Task: estimate the r2SCAN result for MgZnPoTe (Cc, monoclinic).
Answer: static εr 9.9

Q: What does HSE06 give for CsKAg2O4 (C2, monoclinic)?
A: The theoretical minimum direct band gap is 3.143 eV.

Task: estimate the vdW-DF3-opt1 result for HfZrGe2O8 (Cm, monoclinic) (20 GPa).
Answer: average volume per atom 11.2 A^3/atom

Task: estimate the HSE06 result for InAl3PSb3 (R3m, rhombohedral).
Answer: theoretical minimum direct band gap 1.002 eV

Q: What does PBEsol give for SrLaFe (Cmcm, orthorhombic)?
A: The formation energy from the elements is 0.13 eV atom⁻¹.

Q: What does PBEsol give for LaTiGaGe2 (I-4m2, tetragonal)?
A: The average volume per atom is 19.7 A^3/atom.

Task: estimate the HISS result for In2Ga4PAs5 (P3m1, trigonal).
Answer: average volume per atom 23.8 A^3/atom

Q: What does HSE06 give for SrCr2C2 (I4/mmm) (-0.5% biaxial strain in the (001) plane)?
A: The average volume per atom is 14.7 A^3/atom.

Task: estimate the HISS result for ScGaO3 (R-3c, rhombohedral) (remark: doubtful: the cell is unstable against strain in DFT).
Answer: stiffness matrix element C11 198.4 GPa, stiffness matrix element C12 436.7 GPa, stiffness matrix element C13 111.6 GPa, stiffness matrix element C33 281.5 GPa and stiffness matrix element C44 75.17 GPa

Q: What does r2SCAN give for ordered Sc0.5Al0.5N (P-4m2, tetragonal) (6 GPa)?
A: The volume strain εV is -3.193 %.

Task: estimate the LDA result for Cu2SiCl6 (R3, rhombohedral) (remark: doubtful: it includes the strain energy of another functional's geometry).
Answer: formation energy from the elements -0.93 eV atom⁻¹

Q: What does PET-OMAD-S (machine-learned potential) give for K2Te5 (C2/m, monoclinic)?
A: The average volume per atom is 35.7 A^3/atom.

Q: What does HSE06 give for hexagonal ZrO ([1-100] axis strained uniaxially by +1.6%)?
A: The theoretical electronic band gap is 0.00 eV.

Q: What does r²SCAN+D3(BJ)-ATM give for LiScSTe (Cc, monoclinic) (remark: doubtful)?
A: The hole effective mass (harmonic mean over directions) is 2.737 m_0.

Q: What does r2SCAN give for Ga2Se2Te (I41md, tetragonal) (+4.5% (100) biaxial strain, out-of-plane dimension fixed)?
A: The mean NN distance is 2.489 Å, the shortest Te–neighbor distance in the first coordination shell is 2.568 Å and the longest center-to-vertex distance in the Te coordination polyhedron is 2.599 Å.

Q: What does r2SCAN give for Zr2MoAu (Fm-3m, cubic) (lattice fixed to that of Ti2MoAu)?
A: The density of states within about 0.2 eV of the Fermi energy is 0.646 states/eV per atom and the mean Fermi speed is 4.862 10⁵ m/s.

Q: What does r2SCAN give for RbK4CuO2Te (P4/mmm, tetragonal) (lattice fixed to that of RbK4CuO2Se)?
A: The mean NN distance is 2.475 Å and the mean bond length between the Te site and its 12 nearest neighbours is 3.631 Å.

Task: estimate the rVV10 result for LiS8 (P-1, triclinic) (3 GPa).
Answer: minimum optical phonon frequency ω_min at the Γ point (imaginary modes negative) 46.96 cm⁻¹

Task: estimate the r²SCAN0 result for antiperovskite Ca3SnO (Pm-3m) (+2.25% biaxial strain in the (110) plane).
Answer: theoretical minimum direct band gap 1.194 eV, strain-induced change in total energy 10.25 meV/atom and mean in-plane normal stress in the tension-positive convention 3.149 GPa

Task: estimate the r2SCAN result for MgPd2Al (Fm-3m, cubic).
Answer: density of states within about 0.2 eV of the Fermi energy 0.359 states/eV per atom, GH 45.42 GPa, Young's modulus (Voigt–Reuss–Hill average) 122.9 GPa, stiffness matrix element C11 166.7 GPa, stiffness matrix element C12 124.8 GPa and stiffness matrix element C44 75.76 GPa

As measured, HgSe (F-43m) has a volume of 28.15 Å³/atom (diffraction).
Task: estimate the MACE-MPA-0 (machine-learned potential) result for HgSe (P42/mnm).
Answer: average volume per atom 32.8 A^3/atom

Task: estimate the HSE06 result for Mg2RuAl (P63/mmc, hexagonal).
Answer: density of states within about 0.2 eV of the Fermi energy 0.475 states/eV per atom

Q: What does rev-vdW-DF2 give for Zr2N (P-31m)?
A: The density of states within about 0.2 eV of the Fermi energy is 0.896 states/eV per atom.

Q: What does HSE06 give for LuMgNO (P4/mmm, tetragonal)?
A: The theoretical electronic band gap is 2.09 eV.